Calculated properties

Formula  Space group  System  expt.  Theory  Remark  Result
beta-Co  -  ferromagnetic (111) sheets with alternating magnetization  Co (fcc, Fm-3m): density 8.8 g/cm³ (298 K)  DFT-PBEsol  -  D_calc 9.925 g/cm^3; nearest-neighbor distance averaged over all atoms 2.407 Å
monoclinic Li2ZrO3  -  -1% (001) biaxial strain  -  MACE-MPA-0 (machine-learned potential)  -  atomic volume 10.3 Å^3/atom
SnGa2Te4  -  sheet  -  DFT-HSE06  -  theoretical energy gap 0.00 eV
Cd3HgTe4  P-43m  -  -  DFT-PBEsol  -  D_calc 6.397 g/cm^3; nearest-neighbor distance averaged over all atoms 2.804 Å; cell parameter a 6.480 Å; mean distance between the tellurium site and the 4 closest atoms 2.806 Å
Y3Al2GaO9  P-3m1  -  -  DFT-PBE  -  me* 0.48 m_e
MoRu  P4/mmm  in the unit cell of MoCu  -  DFT (LDA)  without LO-TO splitting  highest phonon wavenumber at q = 0 (without LO–TO splitting) 261 cm-1
ZnCu  Pmma  -  ZnCu (Pm-3m): volume 12.77 Å³/atom (diffraction)  BLYP  -  atomic volume 13.5 Å^3/atom
InAl3P2As2  Pm  +0.8% (001) biaxial strain  -  GFN1-xTB (tight binding)  -  atomic volume 22.8 Å^3/atom
Hf2Ti2N3  R3m  -  -  PET-OMat-S (machine-learned potential)  -  bulk modulus K 202 GPa
24R-SiC  -  -  SiC (α, P63mc): hole mass 1 m_e (weighted average)  optB88-vdW  -  hole eff. mass (directional harmonic avg.) 0.641 m_e
CsLiNb2O6  R32  -  -  HSE06@PBE  -  theoretical energy gap 3.39 eV
Mo2SSe3  -  atomically thin sheet, uniaxial Δa/a0 = -3%, with a the shortest lattice vector  -  HSE06@PBE  doubtful  CBM depth below vacuum 3.27 eV